Simulation summary

| crystal | space group | system | expt. | theory | remark | result |
|---|---|---|---|---|---|---|
| C6H8N3O5Re | P-1 | at 4 GPa | C6H8N3O5Re (P-1) at ambient pressure: volume = 10.56 Å³/atom (292 K, diffraction) | rVV10 | - | mean atomic volume 8.8 Å³ per atom |
| 2H-NiO<sub>3</sub>Sr | - | - | - | PET-MAD-S 1.6 (machine-learned potential) | - | mean atomic volume 11.9 Å³ per atom |
| triclinic AsB<sub>5</sub>P<sub>2</sub>Sb<sub>2</sub> | P1, No. 1 | P1 order with 44% unlike pairs | - | MACE-MPA-0 (machine-learned potential) | - | total-energy difference E − E(ordered C2) 3.471 meV/atom |
| CdZn5 | Cmmm | - | - | DFT-r2SCAN | - | density ρ 7.734 g cm⁻³; average nearest-neighbor distance 2.732 Å; lattice constant a 3.976 Å; unit-cell edge length b 11.92 Å; cell length c 3.980 Å; average distance from the Cd site to its 12 nearest neighbors 2.851 Å |
| monoclinic Mn<sub>2</sub>S<sub>6</sub>Ta | C2/m, No. 12 | spins ferromagnetic | - | vdW-DF-cx | - | net magnetization 0.58 μB per atom |
| trigonal Au<sub>3</sub>PdSn<sub>6</sub> | P3m1, No. 156 | -2.4% biaxial strain in the (0001) plane | - | DFT-PBEsol | doubtful: the average over energy may be far from the value at the Fermi level itself, and can even change the other way | DOS near E<sub>F</sub> (about ±0.2 eV) 0.425 states/eV per atom |
| monoclinic Ge<sub>3</sub>Se<sub>3</sub>SnTe | Pm, No. 6 | +2.4% biaxial strain in the (001) plane | - | rev-vdW-DF2 | - | electron effective mass 0.24 m₀ |
| W3ZrS6Te2 | Imm2 | -2% uniaxial strain along [001] | - | HSE06+D3(BJ) | - | mean atomic volume 19.1 Å³ per atom |